Computed values

CSi<sub>5</sub> in P3m1, trigonal by DFT (PBEsol) → electronic density of states near the Fermi level (within about 0.2 eV) 0.140 states/eV per atom
L12 CrNi<sub>3</sub> in Pm-3m, cubic by LAK → electronic density of states near the Fermi level (within about 0.2 eV) 0.980 states/eV per atom, mean carrier speed at the Fermi energy 2.304 10⁵ m/s, spin polarisation in the vicinity of the Fermi level 51.47 %, largest on-site spin moment 2.765 μB
intermetallic NbRh<sub>2</sub> in P6<sub>3</sub>/mmc, hexagonal by N12 → electronic density of states near the Fermi level (within about 0.2 eV) 1.031 states/eV per atom
intermetallic CrMo<sub>3</sub>Ru<sub>2</sub> in R-3m, rhombohedral, under biaxial strain of -1.2% in the (11-20) plane by TM → electronic density of states near the Fermi level (within about 0.2 eV) 0.675 states/eV per atom, elastic strain energy 6.716 meV per atom, mean in-plane stress (negative in compression) -5.900 GPa
FeAl (iron monoaluminide) in Imma, orthorhombic, under biaxial strain of +3% in the (001) plane by MS-PBEl (remark: doubtful: it relaxed to a cell whose proportions differ from the given one's by over 8%) → electronic density of states near the Fermi level (within about 0.2 eV) 0.567 states/eV per atom, mean carrier speed at the Fermi energy 3.939 10⁵ m/s, spin polarisation in the vicinity of the Fermi level -37.75 %, largest on-site spin moment 2.204 μB, elastic strain energy 22.02 meV per atom, mean in-plane stress (negative in compression) 8.678 GPa [measured: unstrained FeAl (Pm-3m): ordered moment 0 μB (for Fe)]
Y<sub>2</sub>TeS in R-3m, rhombohedral by LDA+SOC → electronic density of states near the Fermi level (within about 0.2 eV) 0.379 states/eV per atom, mean carrier speed at the Fermi energy 3.609 10⁵ m/s
scandium indium selenide Sc<sub>2</sub>InSe in R-3m, rhombohedral by hybrid DFT (HSE06) → electronic density of states near the Fermi level (within about 0.2 eV) 0.428 states/eV per atom, mean carrier speed at the Fermi energy 5.110 10⁵ m/s
copper gallium tungsten oxide CuGaW<sub>2</sub>O<sub>6</sub> in R3, rhombohedral, under biaxial strain of +1.6% in the (0001) plane by hybrid DFT (HSE06) → electronic density of states near the Fermi level (within about 0.2 eV) 0.405 states/eV per atom, elastic strain energy 4.923 meV per atom, mean in-plane stress (negative in compression) 4.516 GPa